[HSE06 hybrid DFT] La3PAs2 (Immm), (001) surface, 12.9 Å film: theoretical minimum direct band gap = 0.572 eV
[HISS+SOC] Hf2CN4 (P-3m1, No. 164), (10-11) face, slab thickness = 8.5 Å: theoretical minimum direct band gap = 4.620 eV
[HSE06 hybrid DFT] anatase (TiO2), (101) face, slab thickness = 14.0 Å: theoretical minimum direct band gap = 4.463 eV; vs experimental value: bulk TiO2 (anatase, I41/amd): smallest direct gap = 3.98 eV (experiment quoted from earlier work)
[r²SCAN+D3(BJ)] Al2Se5 (C2/m, No. 12), 2D form, number of layers: 4: theoretical minimum direct band gap = 1.751 eV